Computed values

PBE+D3(BJ) run on GeSnS₃Se (space group P3m1, trigonal) finished: energy of formation = -0.34 eV/atom
GFN1-xTB (tight binding) run on hcp copper (space group P6₃/mmc, hexagonal) finished: volume = 14.0 Å³/atom; vs measured: Cu (Fm-3m): volume 11.81 Å³/atom (diffraction)
r²SCAN run on Ru₈CuAl₇ (space group I4/mmm, tetragonal), +1.5% (001) biaxial strain, out-of-plane dimension fixed finished: density of states within about 0.4 eV of the Fermi level = 0.829 states/eV per atom, mean in-plane stress, positive in tension = 7.028 GPa
vdW-DF-cx+U run on ceria (CeO₂) finished: volume = 13.5 Å³/atom; vs measured: volume 13.20 Å³/atom (diffraction)
PET-OMat-S (machine-learned potential) run on W₂SiGe (space group Pmmm, orthorhombic) (remark: without LO-TO splitting) finished: top optical phonon = 318 cm-1
GGA-PBE run on Cs2AgBiCl6 double perovskite (space group Fm-3m) finished: computed band gap = 1.84 eV; vs measured: band gap 2.77 eV (cubic double perovskite, powder, optical absorption)
r²SCAN run on C14 TiMn₂ finished: density of states within about 0.4 eV of the Fermi level = 1.152 states/eV per atom
r²SCAN run on Al (space group Fm-3m), at 4.5 GPa finished: lattice constant a = 3.932 Å, density = 2.949 g/cm³, mean distance to the nearest neighbour = 2.780 Å, shortest distance from Al to its first shell of neighbours = 2.780 Å, longest distance from Al to its first shell of neighbours = 2.780 Å, change in volume = -4.269 %; vs measured: Al (Fm-3m) at ambient pressure: density 2.699 g/cm³ (nominal density); Al (fcc, Fm-3m) at ambient pressure: a = 4.05 Å (298 K, X-ray diffraction)
LAK run on Ge₅SiN₈ (space group I4̄, tetragonal), +1% equibiaxial strain in (001) finished: mean electron mass = 0.28 m_e
vdW-DF-cx run on IrRhAg6 (space group P-6m2) (remark: doubtful: it includes the strain energy of another functional's geometry) finished: energy of formation = 0.33 eV/atom
GGA-PBEsol run on In4SnSiO10 (space group Amm2) (remark: doubtful) finished: hole mass (harmonic mean over directions) = 2.791 m_e
GGA-PBEsol run on AlVSe₄ (space group I4̄, tetragonal), -2.4% equibiaxial strain in (001) finished: energy relative to the unstrained cell = 3.026 meV/atom, mean in-plane stress, positive in tension = -0.768 GPa